{"formula": "3R-CuInO2", "expt.": "highest zone-centre phonon = 678 cm⁻¹ (3-layer polytype, powder, Raman)", "xc": "optB86b-vdW", "remark": "without LO-TO splitting", "maximum zone-center phonon frequency (no LO-TO splitting) [cm⁻¹]": 644}
{"formula": "green phase BaY2CuO5", "expt.": "volume = 13.67 Å³/atom (diffraction)", "xc": "DFT (r2SCAN)", "volume per atom [Å^3/atom]": 13.7}
{"formula": "intermetallic TiAu2", "sg": "I4/mmm, no. 139", "expt.": "a = 3.419 Å", "xc": "r2SCAN+D3", "lattice parameter a [Å]": 3.411, "cell parameter along the c axis [Å]": 8.542}
{"formula": "cesium sodium bismuth chloride (Cs2NaBiCl6)", "sg": "Fm-3m, no. 225", "case": "on the r2SCAN+rVV10 structure", "xc": "hybrid DFT (HSE06)", "theoretical minimum direct energy gap [eV]": 4.87}
{"formula": "AlB2-type MnB2", "sg": "P6/mmm", "expt.": "a = 3.005, c = 3.038 Å (diffraction)", "xc": "rVV10", "lattice parameter a [Å]": 2.995, "cell parameter along the c axis [Å]": 2.964}
{"formula": "Sr", "sg": "Fm-3m", "expt.": "volume = 56.32 Å³/atom (diffraction)", "xc": "rev-vdW-DF2", "volume per atom [Å^3/atom]": 52.3}
{"formula": "cubic Laves phase ZrCr2", "expt.": "volume = 15.65 Å³/atom (diffraction)", "xc": "DFT (LDA)", "volume per atom [Å^3/atom]": 14.2}
{"formula": "Ag7AsS6", "sg": "P2_13, no. 198", "xc": "OFR2", "theoretical minimum direct energy gap [eV]": 0.57}
{"formula": "YbTe", "sg": "Fm-3m", "expt.": "a = 6.36 Å", "xc": "PBE+D3", "lattice parameter a [Å]": 6.181}
{"formula": "rock salt RbCl", "expt.": "electronic permittivity = 2.19 (NaCl structure, square of refractive index)", "xc": "hybrid DFT (HSE06)", "ε_∞": 2.20}
{"formula": "chalcopyrite ZnGeAs2", "sg": "I-42d", "case": "on the r2SCAN structure", "expt.": "band gap = 1.15 eV (chalcopyrite, at Γ)", "xc": "LAK", "theoretical minimum direct energy gap [eV]": 0.98}
{"formula": "Cr5Si3", "sg": "I4/mcm", "xc": "hybrid DFT (HSE06)", "remark": "in its own antiferromagnetic order", "total magnetic moment per atom [Bohr magnetons per atom]": 0.00}
{"formula": "D03 Fe3Ga", "expt.": "a = 5.812 Å", "xc": "r2SCAN+D4", "lattice parameter a [Å]": 5.775}
{"formula": "calcium indium niobium oxide (Ca2InNbO6)", "sg": "P2_1/c, no. 14", "expt.": "Ca(In0.5Nb0.5)O3 (alloy, perovskite): static permittivity = 30 (ceramic, microwave frequency)", "xc": "DFT-PBE", "static ε_r": 33.3}
{"formula": "monazite NdPO4", "expt.": "b = 6.956 Å (powder X-ray diffraction, on the paper's own axes)", "xc": "r2SCAN+D4", "lattice parameter a [Å]": 6.397, "cell length b [Å]": 6.963, "cell parameter along the c axis [Å]": 8.134, "lattice parameter β [deg]": 126.30}
{"formula": "Cs2W3O9(TeO3)", "sg": "P6_3, no. 173", "xc": "SCAN", "E_f [eV atom⁻¹]": -2.18}
{"formula": "spinel ZnGa2O4", "sg": "Fd-3m, no. 227", "xc": "rVV10", "elastic constant C33 [GPa]": 230, "elastic constant C44 [GPa]": 105, "elastic constant C66 [GPa]": 105}
{"formula": "scandium chloride (ScCl3)", "sg": "R-3, no. 148", "expt.": "formation enthalpy = -925.1 kJ/mol (298 K)", "xc": "DFT (r2SCAN)", "E_f [eV atom⁻¹]": -2.44}
{"formula": "intermetallic Ce3Pd3Bi4", "sg": "I-43d, no. 220", "xc": "rVV10", "Ce spin moment [μB]": 0.00}
{"formula": "perovskite KCoF3", "expt.": "electronic permittivity = 2.25 (cubic perovskite)", "xc": "RPBE", "ε_∞": 2.81}
{"formula": "zinc blende InSb", "expt.": "C44 = 30.2 GPa (cubic ZnS structure)", "xc": "PBE0", "elastic constant C33 [GPa]": 67.0, "elastic constant C44 [GPa]": 31.5, "elastic constant C66 [GPa]": 31.5}
{"formula": "barium tantalum selenide (Ba3Ta2Se9)", "sg": "P2_1/c, no. 14", "case": "on the r2SCAN+rVV10 structure", "expt.": "band gap = 1.6 eV (monoclinic Ba3TM2Se9 type, powder, 298 K, UV-vis diffuse reflectance)", "xc": "G0W0 from r2SCAN", "theoretical VBM–CBM gap [eV]": 2.30}
{"formula": "YAG (Y3Al5O12)", "sg": "Ia-3d, no. 230", "xc": "r2SCAN, harmonic", "highest zone-centre mode frequency (LO/TO splitting included) [cm⁻¹]": 868}
{"formula": "cesium lutetium selenide (CsLu7Se11)", "sg": "Cmce, no. 64", "xc": "PBE0", "E_f [eV atom⁻¹]": -2.04}
{"formula": "Ba2Cu3O4Cl2", "sg": "I4/mmm, no. 139", "expt.": "ordered moment = 0.58 μB (for Cu, 5 K, neutron powder diffraction)", "xc": "optB86b-vdW", "Cu spin moment [μB]": 0.43}
{"formula": "sodium tungsten oxide (Na2W2O7)", "sg": "Cmce, no. 64", "xc": "DFT (LDA)", "ε_∞": 3.39}
{"formula": "cesium silver telluride (CsAg5Te3)", "sg": "P4_2/mnm, no. 136", "xc": "r2SCANh", "E_f [eV atom⁻¹]": -0.41}
{"formula": "orthorhombic PdGe", "xc": "DFT (LDA)", "E_f [eV atom⁻¹]": -0.52}
{"formula": "Li2ZnSnSe4", "sg": "Pc", "case": "on the r2SCAN structure", "expt.": "band gap = 2.0 eV (monoclinic)", "xc": "B3LYP", "theoretical VBM–CBM gap [eV]": 2.86}
{"formula": "B2 YIr", "sg": "Pm-3m", "expt.": "volume = 19.65 Å³/atom (diffraction)", "xc": "rev-vdW-DF2", "volume per atom [Å^3/atom]": 19.8}
{"formula": "zinc molybdenum oxide (Zn2Mo3O8)", "sg": "P6_3mc, no. 186", "expt.": "a = 5.776 Å (synchrotron powder diffraction)", "xc": "DFT (r2SCAN)", "lattice parameter a [Å]": 5.762, "cell parameter along the c axis [Å]": 9.928}
{"formula": "Cu6Sn5", "sg": "C2/c", "xc": "BLYP", "elastic constant C33 [GPa]": 86.7, "elastic constant C44 [GPa]": 18.7, "elastic constant C66 [GPa]": 24.0}